[PBEsol+DMFT] FeIr3 (Pm-3m), +0.75% biaxial strain in the (111) plane: calculated electronic band gap = 0.00 eV
[rVV10] orthorhombic V₃Fe₄Ga (Pmmm) (remark: without LO-TO splitting): maximum zone-center phonon frequency (no LO-TO splitting) = 312 1/cm
[DFT-r2SCAN] tetragonal Mn₃Co₄Ga (I4₁/amd): net magnetization = 1.51 μ_B/atom
[DFT-r2SCAN] SrWF6 (C2/m) (remark: doubtful: it relaxed to a cell whose proportions differ from the given one's by over 8%): volume = 14.1 A^3/atom
[SCAN+rVV10] rhombohedral LaFBr₂ (R3m), fixed LaFI₂ cell: calculated electronic band gap = 4.42 eV
[DFT-PBEsol] tetragonal Pd₆CoSi₇ (P4/mmm): electronic density of states near the Fermi level (within about 0.4 eV) = 0.428 states/eV per atom, shear modulus (VRH average) = 35.12 GPa, E_Hill = 99.00 GPa, elastic stiffness constant C11 = 218.8 GPa, elastic stiffness constant C12 = 150.7 GPa, elastic stiffness constant C13 = 173.8 GPa
[DFT-r2SCAN] CaWO4 (I41/a), -3% uniaxial strain along [001]: volume = 12.9 A^3/atom; vs lab value: unstrained CaWO4 (I41/a): volume = 13.02 Å³/atom (298 K, diffraction)
[MS-B86bl] tetragonal LiAg₂NbSe₄ (P4̄2m) (remark: doubtful): directional harmonic mean hole mass ⟨1/mh*⟩⁻¹ = 0.711 m_e